{"compound": "NaNbN2", "space_group": "R-3m", "system": "-1% uniaxial strain parallel to [1-100]", "method": "PBE0@PBE", "calculated Eg^dir [eV]": 3.113}
{"compound": "α-silicon nitride", "space_group": "P31c", "system": "biaxial ε∥ = -2%, (0001) plane", "experiment": "unstrained Si3N4 (P31c): optical gap 5.6 eV (powder, diffuse reflectance edge)", "method": "PBE", "calculated Eg^dir [eV]": 5.081}
{"compound": "B5N2Sb2As", "space_group": "C2", "method": "PBEsol", "calculated Eg^dir [eV]": 0.800}
{"compound": "Mg2SSe", "space_group": "R3m", "method": "HSE06@PBE", "calculated Eg^dir [eV]": 3.659}
{"compound": "LaLuAl2O6", "space_group": "Imm2", "method": "HSE06@PBE", "calculated Eg^dir [eV]": 6.429}
{"compound": "LaYSc2O6", "space_group": "P4/mmm", "method": "PBE", "calculated Eg^dir [eV]": 2.571}
{"compound": "SnSi4Ge5", "space_group": "I-4", "system": "+2% uniaxial strain parallel to [100]", "method": "GLLB-SC", "calculated Eg^dir [eV]": 1.502}
{"compound": "silver nitrite", "space_group": "Imm2", "system": "-1.2% uniaxial strain parallel to [100]", "method": "LDA", "calculated Eg^dir [eV]": 1.207}